DFT results

With LDA, we obtain for Ga3NAs2 in No. 156 a volume per atom of 18.3 Å³/atom.
Calculations on elemental selenium in No. 12 (P = 3 GPa) with rVV10 (remark: without LO-TO splitting) yield a highest phonon wavenumber at q = 0 (without LO–TO splitting) of 166 cm^-1. Experimentally, Se (trigonal selenium, P3121) at ambient pressure has a highest zone-centre phonon of 237 cm⁻¹ (single crystal, A1, Raman).
With r2SCAN+rVV10, we obtain for r-boron nitride ((0001) biaxial strain, ε = +1.5%) a strain-induced change in total energy of 13.15 meV/atom and an average in-plane normal stress (+ tensile, − compressive) of 15.92 GPa.
Calculations on vanadium(IV) sulfide in No. 186 with rVV10 yield a magnetic moment per atom of 0.18 μB per atom.
Calculations on Hf6Nb2CrIn3 in No. 65 with PBEsol+SOC yield a calculated energy band gap of 0.00 eV.
Calculations on BaAu2Ga2 in No. 139 with vdW-DF-C09 yield an E_f of -0.57 eV atom⁻¹.
Calculations on ordered In0.25Ga0.75As in No. 6 with GW (G0W0@r2SCAN) yield a calculated minimum direct energy gap of 0.849 eV. As measured, In0.25Ga0.75As (alloy, F-43m) has a band gap of 1.18 eV (film, strained on GaAs, optical measurement).
Calculations on SrThBr6 in No. 148 ((0001) biaxial strain, ε = -2%) with PBEsol yield a min. optical phonon freq. at Γ (imag. as negative) of 30.85 cm^-1, an average electronic part of the relative permittivity of 3.529, a n_avg (long-wavelength limit, mean over directions) of 1.879 and a birefringence Δn (ne − no) of 0.003.
Calculations on ordered Ba0.5Sr0.5CuSb in No. 44 with r2SCAN yield a mean density of states in a window of roughly ±0.4 eV centred on EF of 0.166 states/eV per atom, a highest Gamma-point phonon wavenumber of the calculated cell of 182.2 cm^-1 and a formation energy referenced to the P63/mmc phases of BaCuSb and SrCuSb of 9.597 meV/atom.
Calculations on ordered Zr0.75Hf0.25Al2 in No. 156 with MACE-MPA-0 (machine-learned potential) yield a volume per atom of 17.6 Å³/atom.
With PBEsol, we obtain for SrZn2As2 in No. 164 (at the lattice parameters of SrZn2P2) an average distance from each atom to its closest neighbor of 2.561 Å and an average of the 4 shortest interatomic distances from the As site of 2.474 Å.
With PET-OMat-S (machine-learned potential), we obtain for BaSrSb in No. 129 a compression modulus of 25 GPa.
Calculations on InBiS2 in R-3m with PBEsol yield a compression modulus of 42 GPa.
With AM05, we obtain for Ti4GaO2S in No. 187 a mean density of states in a window of roughly ±0.2 eV centred on EF of 0.736 states/eV per atom.
With MACE-MPA-0 (machine-learned potential), we obtain for CdCo2P2 in No. 139 ((100) biaxial strain, ε = +1.5%) a min. optical phonon freq. at Γ (imag. as negative) of 107.1 cm^-1.
With r2SCAN+D3(BJ), we obtain for TeSe2 in No. 5 (-1% strain applied along the [010] axis) a strain-induced change in total energy of 0.141 meV/atom and a longitudinal stress in uniaxial tension (+) or compression (−) of -0.157 GPa.
Calculations on Hf3Te2 in No. 139 ((001) biaxial strain, ε = +0.75%) with HSE06+D3(BJ) yield a mean density of states in a window of roughly ±0.2 eV centred on EF of 0.336 states/eV per atom, a strain-induced change in total energy of 2.103 meV/atom and an average in-plane normal stress (+ tensile, − compressive) of 1.956 GPa.
Calculations on Lu2InS in No. 166 with SOGGA yield an E_f of -1.19 eV atom⁻¹.
With PBEsol, we obtain for Al4Se3Po2 in No. 12 an E_f of -0.40 eV atom⁻¹.
Calculations on HfAgGa in No. 187 with r2SCAN yield an in-plane ρλ product of 18.08 10⁻¹⁶ Ω m² and a ρλ along the c-axis of 9.571 10⁻¹⁶ Ω m².
Calculations on tin niobate in No. 15 (-3.6% strain applied along the [100] axis) with SevenNet-0 (machine-learned potential) yield a volume per atom of 13.5 Å³/atom. When unstrained SnNb2O6 (C2/c) is measured, the volume is 12.87 Å³/atom (diffraction).
With PET-MAD-S 1.6 (machine-learned potential), we obtain for Sc4AuGa3 in P4/mmm a min. optical phonon freq. at Γ (imag. as negative) of -43.03 cm^-1.
With PBEsol, we obtain for Li2PbSe3 in No. 44 a volume per atom of 25.8 Å³/atom.
With EAM (force field), we obtain for TaWCo6 in P4/mmm an elastic tensor component C44 of 123.2 GPa, a Poisson's ratio (Voigt–Reuss–Hill average) of 0.384, a polycrystalline longitudinal sound velocity of 4.843 km/s, a speed of sound (shear waves, polycrystal) of 2.103 km/s and an elastic-constant Debye temperature TD of 306.4 K.
Calculations on WNiGa in P-62m with PBEsol+DMFT yield a highest long-lived on-site d-electron moment in the paramagnetic (PM) phase of 0.065 μ_B, a max. instantaneous d moment of 1.046 μ_B and a quasi-particle mass in units of the bare band mass of 1.104.
With r2SCAN, we obtain for VNbP2 in No. 26 an E_f of -0.89 eV atom⁻¹.
With PBEsol, we obtain for MgZnSe2 in R3m a me* of 0.12 m_e.
Calculations on GaAl3BP5 in R3m (+2% biaxial strain in the (0001) plane) with PBEsol (remark: without LO-TO splitting) yield a highest phonon wavenumber at q = 0 (without LO–TO splitting) of 718 cm^-1.
With DD-r2SCANH, we obtain for calcium hafnium oxide in No. 63 a calculated energy band gap of 5.82 eV.
Calculations on cadmium metavanadate in No. 12 with PBEsol+U+D3(BJ)-ATM yield an average electronic part of the relative permittivity of 4.562 and a n_avg (long-wavelength limit, mean over directions) of 2.136.
Calculations on GaAl2P2N in Imm2 with LDA yield a calculated energy band gap of 0.76 eV.
With MACE-MPA-0 (machine-learned potential), we obtain for MgYZn2Ga in No. 119 a volume per atom of 19.7 Å³/atom.